DFT results

## Rb2InBiIBr5 (space group P1)
optB88-vdW results
calculated smallest direct gap: 1.179 eV

## Sr2SnI6 (space group C2/m)
DD-r2SCANH results
calculated smallest direct gap: 3.995 eV

## LaN (space group P63/mmc)
optB88-vdW results
calculated smallest direct gap: 0.458 eV

## In3AlAs4 (space group P-4m2)
HSE06 hybrid DFT results
calculated smallest direct gap: 0.929 eV

## KNaCdS2 (space group I-4m2)
r2SCAN+D3(BJ) results
calculated smallest direct gap: 1.976 eV

## Be2ZnSSe2 (space group Cmc2_1, #36)
r2SCAN+rVV10 results
calculated smallest direct gap: 3.874 eV

## RbO2Cl (space group Cmcm, #63), +1.8% shear, axes [001] and [100]
PBE0 results
calculated smallest direct gap: 5.518 eV

## kesterite Cu2ZnSnSe4
HISS results
calculated smallest direct gap: 1.419 eV
observed: band gap = 0.95 eV (tetragonal (kesterite or stannite), 300 K, spectroscopic ellipsometry)

## SrGaInS4 (space group P4/nbm, #125)
DFT (PBEsol) results
calculated smallest direct gap: 2.551 eV

## Al2S2Se (space group I4_1md, #109), fixed Ga2S2Se cell
HSE06 hybrid DFT results
calculated smallest direct gap: 4.030 eV

## La2TiO5 (space group Cmcm, #63)
r2SCAN meta-GGA results
calculated smallest direct gap: 3.473 eV

## Na2HgSiS3Te (space group Cm)
DD-RSH-CAM results
calculated smallest direct gap: 2.545 eV

## Ba5AsP7 (space group Cm, #8), fixed Ca5AsP7 cell
HSE06 hybrid DFT results
calculated smallest direct gap: 0.933 eV

## Sn4GeSi3 (space group Pmm2, #25)
HSE06 hybrid DFT results
calculated smallest direct gap: 0.279 eV

## MgCdO2 (space group R3m, #160), at 4 GPa
HSE06 hybrid DFT results
calculated smallest direct gap: 2.207 eV

## LuTaS4 (space group C2/c, #15), ε_[001] = +1%, uniaxial
HSE06 hybrid DFT results
calculated smallest direct gap: 1.414 eV
energy relative to the unstrained cell: 0.879 meV/atom
uniaxial stress, positive in tension: 1.339 GPa